With AM05, we obtain for Al$_{3}$PSb$_{2}$ [#44] an energy of formation of -0.19 eV/atom. Calculations on Mg$_{4}$IrRhGe$_{2}$ [#187] with HSE06 yield a calculated band gap of 0.00 eV. Calculations on ordered Cd$_{0.5}$Hg$_{0.25}$Zn$_{0.25}$Te [#156] with PBEsol yield a shear modulus (Hill average) of 15.48 GPa, a Young's modulus (Hill average) of 41.46 GPa, an elastic constant C11 of 63.65 GPa, an elastic constant C12 of 33.84 GPa and an elastic constant C13 of 28.66 GPa. With HSE06, we obtain for NiAs-type MgTe [#194] a calculated smallest direct gap of 2.704 eV. In the lab, MgTe (F-43m) shows a band gap of 3.6 eV.